Calculated properties

Bi2GeO5 in Cmc21
functional: r²SCAN
volumetric mass density: 8.09 g cm⁻³
signed distance to the hull of all other phases (positive above): 9 meV/atom
cohesive energy: 4.36 eV/atom

Ga4RhLa(100) surface in Cmcm, orthorhombic
functional: r²SCAN
workfunction: 4.0 eV

Zn2Sn2AsP3 in C2
functional: r²SCAN
phononic thermal conductivity κ_ph parallel to the crystallographic a axis at 300 K from the BTE at the r2SCAN level: 26.11 W/(m K)
lattice thermal conductivity along the b axis at 300 K (BTE, r2SCAN): 24.42 W/(m K)
lattice thermal conductivity κ_L in the c direction at 300 K from the phonon BTE with the r2SCAN functional: 25.64 W/(m K)
κ-weighted median phonon MFP (r2SCAN, BTE, 300 K): 508.7 nm
r2SCAN-BTE orientationally averaged lattice thermal conductivity at 300 K in the isotopically pure limit: 27.15 W/(m K)
r2SCAN four-phonon scattering fraction for heat-carrying modes at 300 K: 9.8 %
expt.: ZnSnP1.5As0.5 (alloy, I-42d): thermal conductivity = 2.2 W/(m K) (300 K, flash thermal diffusivity)

TaSbO5 in C2/c, monoclinic
functional: r²SCAN+rVV10
E_f: -2.3 eV/atom

Bi4Ca10O3 in I4/mmm, tetragonal
functional: r²SCAN+rVV10
computed band gap: 0.0 eV

ordered HgSe0.75S0.25 in Pmn2_1, orthorhombic
functional: r²SCAN+rVV10, with independent particles
248 nm k value of the film: 1.26
248 nm refractive index (RI) of the film: 1.76

Bi10Te3 in R-3m, rhombohedral
functional: r²SCAN+D4
volumetric mass density: 8.84 g cm⁻³
signed distance to the hull of all other phases (positive above): 6 meV/atom
Fermi-level density of states: 0.06 per eV per atom

AlInLi2Te4 in I-4, tetragonal
functional: r²SCAN
phononic thermal conductivity κ_ph parallel to the crystallographic a axis at 300 K from the BTE at the r2SCAN level: 4.41 W/(m K)
lattice thermal conductivity along the b axis at 300 K (BTE, r2SCAN): 4.41 W/(m K)
lattice thermal conductivity κ_L in the c direction at 300 K from the phonon BTE with the r2SCAN functional: 6.12 W/(m K)
κ-weighted median phonon MFP (r2SCAN, BTE, 300 K): 118.3 nm
r2SCAN-BTE orientationally averaged lattice thermal conductivity at 300 K in the isotopically pure limit: 5.10 W/(m K)
r2SCAN BTE 4ph share of heat-carrying phonon scattering at T = 300 K: 15.8 %

Sr2FeAlO6 in Fm-3m, temperature: 300
functional: Boltzmann equation in the hybrid HSE06
mean relative phonon linewidth at 300 K (HSE06): 2.5 %
relative coherence contribution to the lattice thermal conductivity at 300 K (BTE, HSE06): 7.77 %

CsCl-type BiTb
functional: r²SCAN+rVV10
remark: 4f moments left out; the magnetic order is undecided
net spin moment: 0.0 μ_B/atom

CuNi2Ba2(0001) surface in R-3m, rhombohedral
functional: r²SCAN+rVV10
workfunction: 2.8 eV

ordered In2Se0.5S2.5 in Pmmn, orthorhombic
functional: r²SCAN
electronic contribution to the dielectric constant from r2SCAN: 7.19

ilmenite-type VCuO3 in R-3, rhombohedral
functional: r²SCAN+U
K_0: 147 GPa

InZnAsTe(11-20) surface in R3m, rhombohedral
functional: r²SCAN
surface energy σ: 0.5 J m⁻²

ordered ZnTe0.25Se0.75 in Pmn2_1, orthorhombic
functional: r²SCAN
electronic contribution to the dielectric constant from r2SCAN: 6.67

cubic TiSrO3
functional: r²SCAN
G-modulus: 122 GPa
Young's modulus E: 302 GPa
expt.: shear modulus = 117 GPa (perovskite, isotropic aggregate value), Young's modulus = 267 GPa